We ran rVV10 on Mg2Ti2Au2AgZn (space group P-4m2) and found that its N(E) within ~0.2 eV of EF is 0.447 states/eV per atom.
When PdNiGe (space group P4/nmm) (+1.5% equibiaxial strain in (110), other strain components zero) is calculated with PET-OMAD-S (machine-learned potential), the strain energy is 7.301 meV/atom and the avg. in-plane stress (+ = tension) is 5.657 GPa.
When AgSbS (space group Pnma) is calculated with DFT (PBEsol), the Hill shear modulus is 12.39 GPa, the polycrystalline Young's modulus (Hill) is 34.36 GPa, the isotropic Poisson ratio (VRH) is 0.386, the polycrystalline P-wave velocity is 3.471 km/s, the isotropic aggregate VS is 1.494 km/s and the θD from elastic constants is 169.4 K.
When TaNbV (space group Imma) is calculated with DFT (PBEsol), the cell volume per atom is 16.4 Å3/atom.
We ran hybrid DFT (HSE06) on Al6P2As3Sb (space group P-4m2) (remark: doubtful) and found that its electron effective mass m* is 0.32 m0.
When IrN2 (space group P21/c) (+1.2% uniaxial strain along [010]) is calculated with hybrid DFT (HSE06), the calculated lowest direct bandgap is 1.869 eV, the strain energy is 3.478 meV/atom and the σ (uniaxial, tension positive) is 10.26 GPa.
When Y2Cu2Te (space group P-6m2) is calculated with DFT (LDA), the N(E) within ~0.2 eV of EF is 0.620 states/eV per atom.
We ran DFT (LDA) on Fe2AuC (space group C2/m) and found that its total magnetic moment per atom is 0.84 μ_B/atom.
We ran rSCAN on InGa2P2As (space group I-4m2) (under an applied pressure of 6 GPa) and found that its calculated lowest direct bandgap is 1.503 eV.
When CdZn3Se4 (space group P3m1) (at the lattice parameters of CdZn3S4) is calculated with optB88-vdW, the calculated energy band gap is 1.20 eV. Measurements on CdZn3Se4 (alloy, F-43m) find a band gap of 2.46 eV (film, 15 K, photoluminescence).
When BaSiF6 (space group Fm-3m) (biaxially strained by +3% in the (001) plane) is calculated with r2SCAN+D3(BJ) (remark: without LO-TO splitting), the highest-frequency Γ mode without LO–TO splitting is 710 cm^-1.
We ran hybrid DFT (HSE06) on Rh2NiCu4 (space group I4/mmm) (remark: doubtful: the cell isn't fully relaxed; without LO-TO splitting) and found that its highest-frequency Γ mode without LO–TO splitting is 290 cm^-1.
When CsAgPbF6 (space group P312) is calculated with DFT (PBEsol), the formation energy is -1.96 eV atom⁻¹.
When Al2S3 (space group Cm) is calculated with HSE06+D3(BJ), the highest phonon frequency at q = 0 for the cell used in the calculation is 561.4 cm^-1.
When GeSSe (space group P-3m1) (at the lattice parameters of HfSSe) is calculated with rVV10, the min. optical phonon freq. at Γ (imag. as negative) is 20.15 cm^-1.
We ran HSEsol on Cd6HgSe3Te4 (space group R3m) and found that its calculated lowest direct bandgap is 0.696 eV and its harmonic average of the effective mass of holes over crystal directions is 0.219 m0.
We ran r2SCAN+D3(BJ) on Lu3InS6 (space group R3) (at the lattice parameters of Y3InS6) and found that its mean clamped-ion dielectric constant is 6.211, its direction-averaged n(0) is 2.492 and its optical birefringence (extraordinary minus ordinary) is -0.024.
We ran DFT (PBEsol) on AlGaV2O8 (space group C2/m) (remark: without LO-TO splitting) and found that its highest-frequency Γ mode without LO–TO splitting is 963 cm^-1.
When Ga3AlAs3Sb (space group R3m) is calculated with GAM, the min. optical phonon freq. at Γ (imag. as negative) is 41.71 cm^-1.
We ran SevenNet-0 (machine-learned potential) on In2Ga2AsSb3 (space group Pmm2) and found that its cell volume per atom is 31.5 Å3/atom.
We ran DFT (r2SCAN) on Ba3Lu4O9 (space group R32) (biaxially strained by +2% in the (0001) plane) and found that its a-axis lattice constant is 6.119 Å, its lattice constant c is 24.66 Å, its crystal density is 7.823 g/cm3, its mean NN distance is 2.288 Å, its shortest Ba–neighbor distance in the first coordination shell is 2.751 Å and its longest Ba–X distance (X = first-shell neighbor) is 2.866 Å.
We ran Stillinger-Weber (force field) on Cd4HgSeTe4 (space group I-4) (ε_[110] = +2.4%, uniaxial) and found that its cell volume per atom is 32.9 Å3/atom.
When Ta3NbCr2 (space group P4/mmm) (on the lattice of Ta3NbMo2) is calculated with DFT (r2SCAN), the min. optical phonon freq. at Γ (imag. as negative) is 36.36 cm^-1.
When Hg4CdSe2Te3 (space group Imm2) (biaxially strained by -1% in the (010) plane) is calculated with hybrid DFT (HSE06), the cell volume per atom is 32.5 Å3/atom.
We ran rev-vdW-DF2+U on CuV2O6 (space group P-1) (ε_[001] = +1%, uniaxial) and found that its maximum site-projected spin moment is 0.751 Bohr magnetons. When CuV2O6 (P-1) is measured, the ordered moment is 0.72 μB (for Cu, assuming one of two possible magnetic structures, extrapolated to 0 K, by neutron diffraction, on a powder).
We ran hybrid DFT (HSE06) on ScAu4 (space group I4/m) (ε_[110] = +1.6%, uniaxial) and found that its min. optical phonon freq. at Γ (imag. as negative) is 73.14 cm^-1.
We ran DFT (PBEsol) on HfTi5W2Zn4 (space group I4/mmm) (remark: without LO-TO splitting) and found that its highest-frequency Γ mode without LO–TO splitting is 282 cm^-1.
We ran vdW-DF-cx on LaH2I (space group R-3m) and found that its cell volume per atom is 20.4 Å3/atom.
We ran DFT (r2SCAN) on SrCa2Au3 (space group P4/mmm) (at the lattice parameters of SrCa2Zn3) and found that its c-axis resistivity scaling figure of merit (ρ0λ) is 12.53 10⁻¹⁶ Ω m².
When LiScPtSi (space group F-43m) (biaxially strained by +1% in the (001) plane) is calculated with WC, the cell volume per atom is 14.7 Å3/atom.
When In3Al3Sb2As4 (space group P3m1) (under an applied pressure of 3 GPa) is calculated with r2SCAN+D4, the cell volume per atom is 26.3 Å3/atom.
When In2GaN2As (space group P3m1) is calculated with hybrid DFT (HSE06), the formation energy is -0.03 eV atom⁻¹.